{"compound": "Ba2Bi2O5", "space_group": "#14", "system": "under biaxial strain of +2.4% in the (001) plane", "method": "DFT-r2SCAN", "direction-averaged hole mass mh (harmonic mean) [m0]": 1.593, "ΔE vs. the undeformed cell [meV per atom]": 6.932, "mean in-plane normal stress in the tension-positive convention [GPa]": 2.594}
{"compound": "Cu2AlInTe4", "space_group": "#82", "method": "DFT-PBEsol", "mean atomic volume [Å³/atom]": 28.1}
{"compound": "rutile tin dioxide", "system": "under biaxial strain of +1.5% in the (001) plane", "method": "GW (G0W0 from PBE)", "calculated Eg [eV]": 1.81, "observed": "unstrained SnO2 (P42/mnm): band gap = 3.6 eV (bulk)"}
{"compound": "PdMnSb", "space_group": "#119", "system": "in the CuMnSb lattice", "method": "DFT-PBEsol", "net magnetic moment μ [μB per atom]": 0.00, "observed": "unstrained PdMnSb (C1b, F-43m): saturation moment per atom = 1.32 μB"}
{"compound": "BaFe2P2O8", "space_group": "#2", "system": "uniaxial strain ε = +2.4% along [010]", "method": "DFT-r2SCAN", "calculated Eg [eV]": 0.34, "observed": "unstrained BaFe2P2O8 (R-3): optical gap = 1.5 eV (optical spectroscopy)"}
{"compound": "Mn4GaAlB4", "space_group": "#12", "system": "under biaxial strain of +1% in the (010) plane", "method": "CHGNet 0.3.0 (machine-learned potential)", "ΔE vs. the undeformed cell [meV per atom]": 1.344, "mean in-plane normal stress in the tension-positive convention [GPa]": 2.192}
{"compound": "Ga5AlP2As4", "space_group": "#146", "method": "PET-OMAD-S+D3(BJ) (machine-learned potential)", "elastic modulus C44 [GPa]": 32.31}
{"compound": "TaSe2", "system": "sheet", "method": "PW91", "electron work function [eV]": 5.55}
{"compound": "TiO2", "space_group": "Fd-3m", "system": "-1.2% biaxial strain in the (001) plane", "method": "DFT-PBEsol", "mean atomic volume [Å³/atom]": 24.1, "observed": "unstrained TiO2 (P42/mnm): volume = 10.41 Å³/atom (diffraction)"}
{"compound": "CuAuBrI", "space_group": "#25", "system": "under 4.5 GPa", "method": "DFT-PBEsol", "mean atomic volume [Å³/atom]": 25.1}
{"compound": "TaNbCN", "space_group": "#156", "method": "DFT-PBE", "N(E) within ~0.2 eV of EF [states/eV per atom]": 0.625}
{"compound": "In2Ag4Cl5Br", "space_group": "#156", "system": "under biaxial strain of +1% in the (10-10) plane", "method": "DFT-PBE", "c-axis lattice parameter [Å]": 23.77, "density ρ [g cm⁻³]": 3.893, "nearest-neighbor distance averaged over all atoms [Å]": 2.722, "minimum distance from Ag to its nearest neighbors [Å]": 2.601, "longest Ag–neighbour distance in the first coordination sphere [Å]": 2.720, "out-of-plane strain ε⊥ for the (10-10) orientation [%]": -1.370}
{"compound": "ordered Sn0.2Si0.3Ge0.5", "space_group": "#160", "method": "r²SCAN+rVV10", "N(E) within ~0.2 eV of EF [states/eV per atom]": 0.040}
{"compound": "ordered Ge0.25Si0.75", "space_group": "#25", "system": "under 2 GPa", "method": "DFT-PBEsol", "unit cell dimension a [Å]": 3.863, "lattice constant b [Å]": 11.59, "c-axis lattice parameter [Å]": 5.447, "density ρ [g cm⁻³]": 3.205, "nearest-neighbor distance averaged over all atoms [Å]": 2.350, "minimum distance from Si to its nearest neighbors [Å]": 2.335}
{"compound": "Mg4MnO5", "space_group": "#166", "system": "uniaxial strain ε = +0.8% along [0001]", "method": "rigid-ion Morse (force field)", "mean atomic volume [Å³/atom]": 9.8}
{"compound": "KMgYN2", "space_group": "#115", "system": "under 2 GPa", "method": "revPBE+SOC", "remark": "doubtful", "direction-averaged hole mass mh (harmonic mean) [m0]": 2.687}